| Compound | Symmetry | Theory | Heat of formation [eV/atom] | measured |
|---|---|---|---|---|
| baddeleyite-type TiO2 | P21/c | DFT-HSE06 | -3.14 | TiO2 (rutile, P42/mnm): formation enthalpy = -944 kJ/mol (298 K) |
| Lu3HfN4 (lutetium hafnium nitride) | #221 | DFT-PBEsol | -1.95 | - |
| MgZrRhTl intermetallic | #216 | DFT-r2SCAN | -0.33 | - |
| TaV3O4(PO4)4 | #75 | r2SCAN+U | -2.51 | - |
| Pa2FeB10 (protactinium iron boride) | #55 | DFT-r2SCAN | -0.55 | - |
| MoTc2Ga | Fm-3m | DFT-PBEsol | -0.09 | - |
| BaAgHSe | #129 | DFT-r2SCAN | -0.95 | - |
| Ag2Cd2Ga2Te3Se3 | #5 | DFT-r2SCAN | -0.49 | - |
| YSF | #187 | DFT-r2SCAN | -3.29 | - |
| BaBiF | P4/nmm | r2SCAN+rVV10 | -2.44 | - |
| TiNb4N10 (titanium niobium nitride) | #123 | DFT-r2SCAN | -0.89 | - |
| Zr2Ru3SiTe | #160 | DFT-r2SCAN | -0.58 | - |
| Nb4As3Se | #187 | r2SCAN+rVV10 | -0.82 | - |
| Ni13VO16 (nickel vanadium oxide) | #123 | r2SCAN+U | -1.29 | - |
| MgCd2Sb6 | I4122 | r2SCAN+rVV10 | -0.10 | - |
| orthorhombic AgInS2 | - | DFT-r2SCAN | -0.57 | - |
| (NO)(PF6) | #205 | r2SCAN+rVV10 | -2.13 | - |
| Ta2Nb2C3S2 | #164 | r2SCAN+rVV10 | -0.91 | - |
| Be3Al9C3N7 | #160 | r2SCAN+rVV10 | -1.13 | - |
| BN | #194 | DFT-r2SCAN | -1.38 | formation enthalpy = -250 kJ/mol (298 K, NIST-JANAF thermochemical tables) |
| Ca4(O2)F6 | #65 | r2SCAN+rVV10 | -3.74 | - |
| TmS (thulium sulfide) | #194 | DFT-r2SCAN | -2.17 | - |
| ScIr2Ga intermetallic | #225 | r2SCAN+rVV10 | -0.87 | - |
| K2LiCoH6 (potassium lithium cobalt hydride) | #225 | r2SCAN+rVV10 | -0.31 | - |
| NbVTe2Cl6O2F8 | #6 | r2SCAN+rVV10 | -2.10 | - |
| HgCd3S4 | P-43m | r2SCAN+rVV10 | -0.64 | - |
| Na2AgAl3Se6 (sodium silver aluminum selenide) | #15 | DFT-r2SCAN | -1.06 | - |
| Zn3SiAs2Se2 | #115 | r2SCAN+rVV10 | -0.52 | - |
| Hg5S4O14 | #5 | rev-vdW-DF2 | -0.98 | - |
| Nb2GeSi2As | #99 | DFT-r2SCAN | -0.53 | - |
| GaB4N4 | #187 | r2SCAN+rVV10 | -1.18 | - |
| K2TeS2 | #36 | r2SCAN+rVV10 | -0.98 | - |